First-principles data

compound & symmetry & system & functional & result & measured \\
\hline
AlInN$_{2}$ & No. 156 & -2.4% (10$\bar{1}$0) biaxial strain & CHGNet 0.3.0 (machine-learned potential) & volume 13.0 Å³/atom & - \\
rock salt LaS & No. 225 & -1.6% (001) biaxial strain & r2SCAN meta-GGA & lowest optical-branch frequency at the BZ center (negative for an imaginary mode) 254.1 cm^-1; ρ$_{ab}$ (phonon-limited, 300 K) 15.67 μΩ·cm; ρ$_{ph}$(300 K) along c 18.05 μΩ·cm; electron-phonon mass enhancement parameter λ 0.423; electronic MFP λ$_{e}$ (T = 300 K) 7.125 nm & unstrained LaS (NaCl type, Fm-3m): resistivity 30 μΩ cm; unstrained LaS (cubic, Fm-3m): resistivity 25 μΩ cm \\
InAgTe$_{2}$ chalcopyrite & - & - & DFT (PBEsol) & volume 33.0 Å³/atom & volume 33.02 Å³/atom (diffraction) \\
rock-salt LiBr & Fm-3m & - & DFT (PBE) & polycrystalline shear modulus in the Voigt-Reuss-Hill approximation 16.16 GPa; VRH Young's modulus 40.10 GPa; elastic stiffness c11 42.38 GPa; elastic stiffness c12 17.52 GPa; elastic stiffness c44 19.26 GPa & shear modulus 15.02 GPa (NaCl structure, polycrystal, 298 K, Voigt-Reuss-Hill average of single-crystal constants, from single-crystal elastic constants), Young's modulus 37.67 GPa (NaCl structure, polycrystal, 298 K, Voigt-Reuss-Hill average of single-crystal constants, from single-crystal elastic constants), C11 39.4 GPa (300 K), C12 18.8 GPa (single crystal, 298 K), C44 19.1 GPa (single crystal, 298 K) \\